formula; space group; system; expt.; functional; remark; result
monoclinic HgGa₂S₂Se₂; C2, No. 5; -; -; GW (G₀W₀@r2SCAN); -; calculated Eg^dir 2.383 eV
2H-elemental silver; -; +2% biaxial (11-20) strain at constant perpendicular cell length; -; v2-sregTM; -; "density of states within about 0.2 eV of the Fermi energy 0.286 states/eV per atom; Fermi-surface average of vF 13.46 10⁵ m/s"
MgFe2O3; C2/m; -; -; N12; not the ground state; "density of states within about 0.4 eV of the Fermi energy 0.637 states/eV per atom; max. atomic spin moment ms 3.308 μ_B"
tetragonal BaAuIn₂Ge; I4mm, No. 107; cell parameters taken from BaAuAl₂Ge; -; HSE06; -; density of states within about 0.2 eV of the Fermi energy 0.228 states/eV per atom
monoclinic CuAuAg₄; C2/m, No. 12; -; -; r2SCAN; -; "density of states within about 0.4 eV of the Fermi energy 0.251 states/eV per atom; highest zone-center phonon frequency of the computed cell 180.1 cm^-1"
orthorhombic Rb₃CuI₂; Immm, No. 71; ε_biax = +1.5% in the (001) plane; -; DD-RSH-CAM; -; calculated E_gap 3.70 eV
orthorhombic InGaAlBSb₄; P222, No. 16; -; -; PET-MAD-S 1.6 (machine-learned potential); -; incompressibility 57 GPa
tetragonal Rb₂PtF₄Cl₂; I4/mmm, No. 139; -; -; PBEsol; -; E_form -1.87 eV per atom
A15 niobium metal; -; -; Nb (Im-3m): volume 18.07 Å³/atom (diffraction); TM; -; atomic volume 18.3 Å³ per atom
K2NiF4-type barium orthostannate; -; under +3% shear between [001] and [100]; -; PBEsol; -; lowest q = 0 optical phonon frequency ν_opt (minus sign if imaginary) 86.56 cm^-1
monoclinic Sc₃In₂AlN₆; P2/m, No. 10; -; -; PBEsol; without LO-TO splitting; maximum zone-center phonon frequency (no LO-TO splitting) 637 cm^-1
trigonal MgCdZn₂O₄; P3m1, No. 156; -; -; r2SCAN+D3(BJ); -; CBM effective mass 0.23 m_e
rhombohedral ZnInF₆; R-3, No. 148; -; -; TM; doubtful: it includes the strain energy of another functional's geometry; E_form -2.11 eV per atom
CaMnSi2O6; R-3; -; -; PBEsol+U; -; net magnetic moment μ 0.50 μ_B/atom
trigonal Ca₃Fe₂PbO₉; P-3m1, No. 164; cell parameters taken from Ba₃Fe₂PbO₉; -; r2SCAN; without LO-TO splitting; maximum zone-center phonon frequency (no LO-TO splitting) 659 cm^-1
Co4Pt; Immm; -; -; vdW-DF-cx; -; net magnetic moment μ 1.42 μ_B/atom
orthorhombic CsRbKNaS₂; Pmm2, No. 25; -; -; HSE06; doubtful: it includes the strain energy of another functional's geometry; mixing energy relative to CsRbNa₂S₂ and CsRbK₂S₂ in the P4mm structure 30.39 meV atom⁻¹
rhombohedral ZnCd₄S₂Se₃; R3m, No. 160; ε_biax = -2% in the (0001) plane; -; Stillinger-Weber (force field); -; atomic volume 24.7 Å³ per atom
triclinic MgZnCd₃Te₅; P1, No. 1; -; -; r2SCAN; -; incompressibility 41 GPa
tetragonal Cd₄SSe₂Te; P-4m2, No. 115; -; -; PET-OMat-S (machine-learned potential); without LO-TO splitting; maximum zone-center phonon frequency (no LO-TO splitting) 234 cm^-1
orthorhombic NiZnSi; Imma, No. 74; -; -; HSE06; -; atomic volume 13.9 Å³ per atom
3R-molybdenum diselenide; -; uniaxial [11-20] strain of +1.5%, laterally clamped; MoSe2 (monolayer, P63/mmc): highest zone-centre phonon 355.1 cm⁻¹ (monolayer, 4 K, near-resonant Raman); r2SCAN+D3(BJ); without LO-TO splitting; maximum zone-center phonon frequency (no LO-TO splitting) 351 cm^-1
LaScGa2; P4/mmm; +1% uniaxial strain along [001], other dimensions held; -; PET-MAD-S 1.6 (machine-learned potential); without LO-TO splitting; maximum zone-center phonon frequency (no LO-TO splitting) 185 cm^-1
awaruite (Ni₃Fe); -; -; volume 11.14 Å³/atom (diffraction); PBEsol; -; atomic volume 10.6 Å³ per atom